Na4HgP2 (R-3m): theory against experiment

Lattice constant c: calculated: DFT-r2SCAN 25.53 Å; DFT-PBEsol 25.39 Å | expt.: 25.447 Å (diffraction)
Volume: calculated: PBEsol+D3(BJ) 24.15 Å³/atom; the RPA on the volume (on PBEsol's orbitals) 25.84 Å³/atom; optB86b-vdW 26.06 Å³/atom; DFT-HSE06 26.39 Å³/atom; HSE06+D3 24.38 Å³/atom; vdW-DF-cx 26.09 Å³/atom; DFT (LDA) 24.66 Å³/atom; DFT-PBE 26.79 Å³/atom; DFT-PBEsol 25.89 Å³/atom; DFT-r2SCAN 26 Å³/atom; WC 25.93 Å³/atom; GAM 27.28 Å³/atom; rev-vdW-DF2 26.24 Å³/atom; PET-OMAD-S (machine-learned potential) 25.91 Å³/atom | expt.: 26.32 Å³/atom (diffraction)
Lattice constant a: calculated: DFT-PBEsol 4.97 Å; DFT-r2SCAN 4.97 Å | expt.: 5.008 Å (single crystal, single-crystal X-ray diffraction)
Highest zone-center phonon (calculated without LO-TO splitting): calculated: r2SCAN+rVV10 345 cm⁻¹; DFT-r2SCAN 342.1 cm⁻¹; DFT-PBEsol 338.5 cm⁻¹ | expt.: 350 cm⁻¹ (powder, far-infrared absorption)